BeZn₃O₄ in Cm, no. 8 by GGA-PBE => ΔEf -1.7 eV atom⁻¹
(100)-oriented β-MnO₂ surface in P4₂/mnm, no. 136, 11.1 Å film by GGA-PBE (remark: not the ground state) => average nearest-neighbor distance 1.864 Å, extent of the slab's atomic coordinates along the surface normal 10.76 Å, separation of the closest pair of atoms 1.825 Å
SnGe₂S₄O₂ in P1, no. 1 by GGA-PBEsol => mh* (harmonic average over directions) 0.954 m_0, mixing energy relative to SnGe₂O₆ and SnGe₂S₆ in the C2 structure 33.64 meV per atom
ScInGa₂O₆ in P3̄m1, no. 164, zinc-on-gallium substitution, 1 in 6 by PET-OMat-S (machine-learned potential) => ΔE_sub 2.4 eV
WMoGeSi₃ in P4mm, no. 99 by r²SCAN => cell parameter a 3.237 Å, lattice constant c 7.911 Å
GeBiSbTe₄ in R3m, no. 160, ultrathin sheet, 1 layer by rev-vdW-DF2 => EA 4.4 eV
(110)-oriented L10 AuAg surface, 4.1 Å film by GGA-PBE => computed band gap 0.0 eV
BaI2 in Pnma by r²SCAN => direction-averaged optical dielectric constant 3.979, isotropically averaged refractive index n(λ → ∞) 1.995
Hf₅NbC₆ in C2/m, no. 12 by GGA-PBE => average distance from Hf to its 6 nearest neighbors 2.313 Å
chalcopyrite BeSiN₂ by RPBE (remark: doubtful: it includes the strain energy of another functional's geometry) => ΔEf -1.1 eV atom⁻¹
Cd6S3Te2Se in P31m by PET-OMat-S (machine-learned potential) => vt (polycrystal) 1.674 km/s, Debye temperature derived from elastic moduli 180.4 K
PbSnO₂ in P4/nmm, no. 129, ultrathin sheet, 3 layers by rev-vdW-DF2 => energy of cleavage 0.3 J m⁻²
YNbO₄ in P2/c, no. 13 by PBE0 => computed maximum gap around the Fermi energy 5.703 eV, computed energy gap between occupied and unoccupied states 5.703 eV [experiment: YNbO4 (C2/c): optical gap = 4.4 eV (at an unstated temperature, from Tauc plots of transmittance, on a single crystal)]
LaSiGeNbO₈ in I4̄m2, no. 119 by BLYP => ΔEf -2.5 eV atom⁻¹
In₂AlSb₂As in P3m1, no. 156 by GGA-PBEsol => average volume per atom 31 Å3/atom
Hf₂Ag in I4/mmm, no. 139 by r²SCAN => cell parameter a 3.199 Å, lattice constant c 11.92 Å
(001)-oriented Ti₂Mo₅ surface in C2/m, no. 12, 13.9 Å film by r²SCAN => E_surf 3.2 J m⁻²
(0001)-oriented phenacite-type Ge₃N₄ surface, 6.2 Å film by PBE0@PBE => EA 4.5 eV
V₂AlC MAX phase, nitrogen-on-carbon substitution, 1 in 8 by PBE+rVV10L => DOS near EF (about ±0.4 eV) 0.566 states/eV per atom
Sn2SSe3 in P3m1, P substituting for S, 1 in 4 by LDA (remark: doubtful: it includes the strain energy of another functional's geometry) => ΔE_sub 1.6 eV
(110)-oriented cubic BN surface, 3.8 Å film by GGA-PBE => average nearest-neighbor distance 1.488 Å, extent of the slab's atomic coordinates along the surface normal 2.625 Å, separation of the closest pair of atoms 1.457 Å
CoAl₂ in P3̄m1, no. 164, neutral cobalt on the aluminum site, 27-atom cell by GGA-PBE => average outward relaxation of the first-neighbor shell around the defect -0.059 Å, maximum host-atom displacement 0.117 Å
ordered Cd₀.₇₅Hg₀.₂₅Se in P4̄3m, no. 215 by GGA-PBE (remark: doubtful: the gap is so narrow that the bands may be crossed or inverted) => computed band gap 0.1 eV
PbSnSSe in R3m, (11-20) surface, 6.3 Å film by GGA-PBEsol => E_surf 0.5 J m⁻²